Calculated properties

GGA-PBEsol run on InGa2Sb3 (space group P1), neutral antimony monovacancy (V_Sb) (site 3 of 6), 24-atom cell finished: average outward displacement of the defect's nearest neighbors = -0.334 Å, maximum host-atom displacement = 0.812 Å
TPSS run on SnGe2Si5 (space group P3m1) finished: mean density of states in a window of roughly ±0.4 eV centred on EF = 0.103 states/eV per atom
PBE+D3(BJ) run on WMoTe4 (space group Pmn21) finished: lattice parameter a = 3.474 Å, unit cell dimension b = 6.291 Å, c = 13.34 Å, volumetric mass density = 9.002 g cm⁻³, average nearest-neighbor distance = 2.731 Å, mean layer spacing = 6.670 Å
GGA-PBE run on HfSnO4 (space group P2_1/c), (001)-oriented surface, 8.1 Å film finished: surface formation energy = 1.33 J m-2
GGA-PBEsol run on BN (space group P-6m2) finished: calculated VBM–CBM gap = 4.21 eV [measured: optical gap = 6.04 eV (deep-UV cryogenic micro-photoluminescence of the exciton)]
GGA-PBE run on ordered CdS0.2Te0.8 (space group Cm), aluminum at the cadmium position (Al_Cd) (site 4 of 5), 1 in 15 finished: lattice parameter a = 7.948 Å, unit cell dimension b = 4.584 Å, c = 18.89 Å, mean dopant–neighbour distance over the 4 closest atoms = 2.680 Å, volumetric strain based on volume per atom = -0.017 %
GGA-PBE run on Fe3NiSbAs7 (space group Pm) finished: average distance between Sb and its 3 nearest neighbours = 2.516 Å, average distance between As and its 3 nearest neighbours = 2.393 Å
SevenNet-0 (machine-learned potential) run on ordered Zr0.25Ti0.75O2 (space group Cm), neutral zirconium-on-titanium antisite defect (Zr_Ti) (site 2 of 3), 36-atom cell, from the pure elements finished: formation energy E_f = -0.73 eV
BKS (force field) run on low cristobalite (SiO2), (100)-oriented surface, 10.1 Å film finished: surface formation energy = 2.83 J m-2 [measured: SiO2 (phase not stated): mean surface energy = 0.287 J/m²]
GGA-PBE run on spinel MgRh2O4 (space group Fd-3m) (remark: doubtful) finished: low-frequency dielectric constant = 10.8
GGA-PBE run on B1 LaSe, neutral lanthanum monovacancy (V_La), 32-atom cell finished: average outward displacement of the defect's nearest neighbors = -0.020 Å, maximum host-atom displacement = 0.020 Å
GGA-PBE run on KZn2Ga2 (space group P4/nmm), (100) surface, 4.4 Å film finished: mean density of states in a window of roughly ±0.2 eV centred on EF = 0.432 states/eV per atom
GGA-PBEsol run on MnSb (space group P6_3/mmc), (11-20)-oriented surface, 4.0 Å film finished: surface formation energy = 0.94 J m-2
r²SCAN run on LaRu2Al2B (space group P4/mmm), C substituting for B, 12.5% C finished: mean density of states in a window of roughly ±0.4 eV centred on EF = 0.366 states/eV per atom
HSE06@PBE run on rock-salt ZnO (space group Fm-3m), (001) surface, 4.3 Å film finished: EA = 4.07 eV [measured: ZnO (P63mc): electron affinity = 4.17 eV]
r²SCAN run on α-V2O5, tin at the vanadium position (Sn_V), 12.5% Sn finished: total spin magnetic moment of the cell = 1 μ_B, largest atomic spin magnetic moment = 0.752 μ_B